DFT results

Task: estimate the GGA-PBE result for Al2PAs in P-4m2 (-1.2% biaxial strain in the (001) plane).
Answer: a 3.925 Å, length of lattice vector c 5.680 Å, density 3.034 g cm⁻³, average nearest-neighbor distance ⟨d_NN⟩ 2.408 Å, minimum first-shell coordination distance d_min of As 2.453 Å and largest As–ligand distance in the first coordination shell 2.453 Å

Q: What does GGA-PBEsol give for LaFeO3 (lanthanum iron oxide) in Pm-3m?
A: The a is 3.807 Å, the density is 7.303 g cm⁻³ and the average nearest-neighbor distance ⟨d_NN⟩ is 2.061 Å.
In the lab, LaFeO3 (orthorhombic, Pnma) shows a density of 6.63 g/cm³.

Q: What does GGA-PBE give for S3 Se2 Zn5 in R3m (ε_[1-100] = +2%, uniaxial)?
A: The a is 3.983 Å, the length of lattice vector c is 48.09 Å, the density is 4.442 g cm⁻³, the average nearest-neighbor distance ⟨d_NN⟩ is 2.391 Å, the minimum first-shell coordination distance d_min of Zn is 2.355 Å and the largest Zn–ligand distance in the first coordination shell is 2.489 Å.

Q: What does GGA-PBEsol give for a 2D sheet of Mo1 S5 Se1 W2 (uniaxial Δa/a_0 = -1%, with a the shortest lattice vector)?
A: The a is 5.425 Å, the b-axis lattice constant is 9.513 Å, the average nearest-neighbor distance ⟨d_NN⟩ is 2.401 Å, the z_max − z_min of the atomic positions is 3.296 Å, the minimum first-shell coordination distance d_min of S is 2.385 Å and the largest S–ligand distance in the first coordination shell is 2.401 Å.

Task: estimate the GGA-PBEsol result for the Na-Ag compound NaAg2 in Fd-3m (pressure: 2.5 GPa) (remark: doubtful).
Answer: a 7.748 Å, average nearest-neighbor distance ⟨d_NN⟩ 2.897 Å and average of the 6 shortest interatomic distances from the Ag site 2.739 Å
In experiments on NaAg2 (Fd-3m) at ambient pressure, a = 7.943 Å (powder X-ray diffraction).

Q: What does PBE+U give for EuCoC4 in Pbam?
A: The a is 4.969 Å, the b-axis lattice constant is 9.605 Å and the length of lattice vector c is 5.502 Å.

Task: estimate the GGA-PBE result for CoAgAs4 (cobalt silver arsenide) in P2_1/c.
Answer: a 6.041 Å, b-axis lattice constant 5.995 Å, length of lattice vector c 5.988 Å, density 7.144 g cm⁻³, average nearest-neighbor distance ⟨d_NN⟩ 2.398 Å and β (conventional cell) 90.28 °

Q: What does GGA-PBE give for TaNbO5 (tantalum niobium oxide) in P2/m?
A: The a is 5.756 Å, the b-axis lattice constant is 3.601 Å, the length of lattice vector c is 12.06 Å, the density is 4.703 g cm⁻³, the average nearest-neighbor distance ⟨d_NN⟩ is 1.865 Å and the β (conventional cell) is 90.03 °.

Task: estimate the GGA-PBEsol result for the Ag-Cu-Sn compound AgCu5Sn2 in Pm (-1% (010) biaxial strain).
Answer: a 4.821 Å, b-axis lattice constant 4.399 Å, length of lattice vector c 5.478 Å, density 9.478 g cm⁻³, average nearest-neighbor distance ⟨d_NN⟩ 2.628 Å and minimum first-shell coordination distance d_min of Ag 2.655 Å

Q: What does GGA-PBE give for Cr2RuBC in Pnnm?
A: The a is 6.992 Å, the b-axis lattice constant is 9.599 Å and the length of lattice vector c is 2.865 Å.

Q: What does GGA-PBE give for SnSiO4 in Cc?
A: The a is 12.25 Å, the b-axis lattice constant is 8.996 Å, the length of lattice vector c is 5.122 Å, the density is 2.713 g cm⁻³, the average nearest-neighbor distance ⟨d_NN⟩ is 1.739 Å and the β (conventional cell) is 113.9 °.

Task: estimate the r²SCAN result for Pb2ZrTiO6 (lead zirconium titanium oxide) in Fm-3m (pressure: 7.5 GPa).
Answer: a 7.991 Å, density 8.454 g cm⁻³, average nearest-neighbor distance ⟨d_NN⟩ 2.127 Å, minimum first-shell coordination distance d_min of Pb 2.826 Å, largest Pb–ligand distance in the first coordination shell 2.826 Å and change in cell volume -3.736 %

Q: What does GGA-PBEsol give for Hf2TiO6 (hafnium titanium oxide) in I4/mmm?
A: The a is 3.500 Å, the length of lattice vector c is 14.84 Å, the density is 9.149 g cm⁻³, the average nearest-neighbor distance ⟨d_NN⟩ is 2.134 Å, the minimum first-shell coordination distance d_min of Ti is 2.116 Å and the largest Ti–ligand distance in the first coordination shell is 2.116 Å.

Task: estimate the r²SCAN result for C1 Nb1 Si1 Ta1 in R3m (pressure: 5 GPa).
Answer: a 3.143 Å, length of lattice vector c 19.36 Å, density 9.447 g cm⁻³, average nearest-neighbor distance ⟨d_NN⟩ 2.304 Å, minimum first-shell coordination distance d_min of Nb 2.177 Å and largest Nb–ligand distance in the first coordination shell 2.177 Å

Task: estimate the r²SCAN result for C1 Si1 Sn1 Ta1 in Pmm2.
Answer: a 2.977 Å, b-axis lattice constant 3.108 Å, length of lattice vector c 7.300 Å, density 8.353 g cm⁻³, average nearest-neighbor distance ⟨d_NN⟩ 2.135 Å and minimum first-shell coordination distance d_min of Ta 2.702 Å

Q: What does r²SCAN give for FeGa3 in P42/mnm (-1.2% biaxial strain in the (001) plane)?
A: The a is 6.112 Å, the length of lattice vector c is 6.566 Å, the density is 7.177 g cm⁻³, the average nearest-neighbor distance ⟨d_NN⟩ is 2.337 Å, the minimum first-shell coordination distance d_min of Fe is 2.306 Å and the largest Fe–ligand distance in the first coordination shell is 2.712 Å.
When unstrained FeGa3 (P42/mnm) is measured, a = 6.26, c = 6.58 Å (diffraction).

Q: What does GGA-PBE give for GaAl2P3 (gallium aluminum phosphide) in Imm2?
A: The a is 3.894 Å, the b-axis lattice constant is 11.68 Å, the length of lattice vector c is 5.504 Å, the density is 2.873 g cm⁻³ and the average nearest-neighbor distance ⟨d_NN⟩ is 2.383 Å.

Q: What does GGA-PBEsol give for the La-Pt-Au compound La2PtAu in Amm2?
A: The a is 4.600 Å, the b-axis lattice constant is 3.945 Å, the length of lattice vector c is 11.20 Å, the density is 10.95 g cm⁻³, the average nearest-neighbor distance ⟨d_NN⟩ is 3.045 Å and the minimum first-shell coordination distance d_min of Pt is 3.033 Å.

Task: estimate the rev-vdW-DF2 result for Mo1 S1 Se1 Te2 W1 in P3m1.
Answer: a 3.382 Å, length of lattice vector c 26.65 Å, density 8.128 g cm⁻³, average nearest-neighbor distance ⟨d_NN⟩ 2.573 Å, minimum first-shell coordination distance d_min of Mo 2.442 Å and largest Mo–ligand distance in the first coordination shell 2.726 Å

Q: What does r²SCAN give for WMoP2As2 in Cm (+2% biaxial strain in the (100) plane)?
A: The a is 11.36 Å, the b-axis lattice constant is 3.295 Å, the length of lattice vector c is 5.266 Å, the density is 8.287 g cm⁻³, the average nearest-neighbor distance ⟨d_NN⟩ is 2.369 Å and the minimum first-shell coordination distance d_min of As is 2.301 Å.

Q: What does PBE+D3(BJ) give for MgSnO2 (magnesium tin oxide) in P4mm?
A: The a is 3.854 Å, the length of lattice vector c is 4.590 Å, the density is 4.262 g cm⁻³ and the average nearest-neighbor distance ⟨d_NN⟩ is 2.054 Å.

Q: What does r²SCAN give for Al6 N1 P3 Sb2 in P3m1 (pressure: 6 GPa)?
A: The a is 3.809 Å, the length of lattice vector c is 19.07 Å, the density is 3.551 g cm⁻³, the average nearest-neighbor distance ⟨d_NN⟩ is 2.276 Å, the minimum first-shell coordination distance d_min of Sb is 2.508 Å and the largest Sb–ligand distance in the first coordination shell is 2.604 Å.

Q: What does GGA-PBEsol give for the Nb-W-Co compound NbWCo4 in F-43m?
A: The a is 6.587 Å, the density is 11.91 g cm⁻³, the average nearest-neighbor distance ⟨d_NN⟩ is 2.459 Å, the minimum first-shell coordination distance d_min of Co is 2.323 Å and the largest Co–ligand distance in the first coordination shell is 2.335 Å.

Task: estimate the r²SCAN result for BaZnF4 (barium zinc fluoride) in Cmc2_1 (ε_[100] = -0.5%, uniaxial).
Answer: a 4.192 Å, b-axis lattice constant 14.52 Å, length of lattice vector c 5.842 Å, density 5.207 g cm⁻³, average nearest-neighbor distance ⟨d_NN⟩ 2.106 Å and minimum first-shell coordination distance d_min of Ba 2.637 Å
Measurements on BaZnF4 (Cmc21) find a = 4.197, b = 14.546, c = 5.839 Å (295 K, diffraction, on the paper's own axes).

Q: What does GGA-PBEsol give for PtNiSi2 in Pmn21?
A: The a is 3.499 Å, the b-axis lattice constant is 5.340 Å, the length of lattice vector c is 5.755 Å, the density is 9.572 g cm⁻³ and the average nearest-neighbor distance ⟨d_NN⟩ is 2.345 Å.

Task: estimate the GGA-PBEsol result for α-cristobalite SiO2 in P4_12_12.
Answer: a 5.046 Å, density 2.227 g cm⁻³, average nearest-neighbor distance ⟨d_NN⟩ 1.620 Å, minimum first-shell coordination distance d_min of O 1.620 Å and largest O–ligand distance in the first coordination shell 1.620 Å
When SiO2 (P41212) is measured, a = 4.969, c = 6.926 Å (powder, 303 K, diffraction) and the density is 2.3 g/cm³ (low cristobalite, 296 K).

Q: What does GGA-PBE give for Ge1 Si13 in R3m (+1% (0001) biaxial strain)?
A: The a is 3.920 Å, the length of lattice vector c is 66.22 Å, the density is 2.475 g cm⁻³, the average nearest-neighbor distance ⟨d_NN⟩ is 2.373 Å, the minimum first-shell coordination distance d_min of Si is 2.363 Å and the largest Si–ligand distance in the first coordination shell is 2.425 Å.

Task: estimate the GGA-PBE result for Pt2Pd2GeSi3 in Pm.
Answer: a 5.693 Å, b-axis lattice constant 3.588 Å, length of lattice vector c 6.120 Å, density 10.10 g cm⁻³, average nearest-neighbor distance ⟨d_NN⟩ 2.451 Å and β (conventional cell) 90.07 °

Task: estimate the GGA-PBEsol result for Bi2RuAlO6 (bismuth ruthenium aluminum oxide) in Fm-3m (pressure: 6 GPa).
Answer: a 7.619 Å, density 9.640 g cm⁻³, average nearest-neighbor distance ⟨d_NN⟩ 2.036 Å, minimum first-shell coordination distance d_min of O 1.860 Å, largest O–ligand distance in the first coordination shell 1.949 Å and change in cell volume -2.736 %

Task: estimate the GGA-PBEsol result for V3Se4 (vanadium selenide) in C2/m (+1% (001) biaxial strain).
Answer: a 13.21 Å, b-axis lattice constant 3.375 Å, length of lattice vector c 6.077 Å, density 6.388 g cm⁻³, average nearest-neighbor distance ⟨d_NN⟩ 2.470 Å and minimum first-shell coordination distance d_min of V 2.421 Å
As measured, V3Se4 (C2/m) has a = 13.247, b = 3.463, c = 6.204 Å (single crystal, single-crystal structure refinement, on the paper's own axes).

Q: What does GGA-PBE give for In2GaAlAs4 in Pmm2 (+0.5% biaxial strain in the (100) plane)?
A: The a is 4.198 Å, the b-axis lattice constant is 4.236 Å, the length of lattice vector c is 12.01 Å, the density is 4.868 g cm⁻³, the average nearest-neighbor distance ⟨d_NN⟩ is 2.568 Å and the minimum first-shell coordination distance d_min of In is 2.652 Å.

Q: What does GGA-PBE give for NdFe4Ga8 in I4/mmm?
A: The a is 8.807 Å and the length of lattice vector c is 5.075 Å.